First-principles data

r²SCAN run on cubic Na3PSe4 (remark: without LO-TO splitting) finished: highest optical phonon frequency at Γ = 412 cm-1
PET-OMAD-S+D3(BJ) (machine-learned potential) run on monoclinic In6P4SbAs in Cm (remark: without LO-TO splitting) finished: highest optical phonon frequency at Γ = 339 cm-1
GGA-PBEsol run on tetragonal KBiPb2O6 in I-42m finished: effective mass of electrons = 2.41 m_0
PBE+D3(BJ) run on Zr3NbSe8 in Pmm2 finished: N(E) within ~0.4 eV of EF = 0.277 states/eV per atom
GGA-PBE run on Sr3ZnPtO6 in R-3c finished: cell volume per atom = 14 Å3/atom [measured: volume 13.65 Å³/atom (293 K, diffraction)]
LDA run on BaPbZr2O6 in Pmm2, +3% biaxial strain in the (001) plane finished: a-axis length = 4.253 Å, cell length b = 8.498 Å, c = 4.088 Å, crystallographic density Dx = 7.000 g/cm^3, average nearest-neighbor distance ⟨dNN⟩ = 2.194 Å, minimum distance from O to its nearest neighbors = 2.004 Å
r²SCAN run on trigonal TaHfN2 in P3m1, lattice parameters set to TaNbN2 values finished: average nearest-neighbor distance ⟨dNN⟩ = 2.017 Å, ⟨d⟩ from the Hf site to its 4 NNs = 2.066 Å
MACE-MPA-0 (machine-learned potential) run on rhombohedral GeSe in R3m finished: compression modulus = 30 GPa [measured: GeSe (Pnma): bulk modulus 37.9 GPa]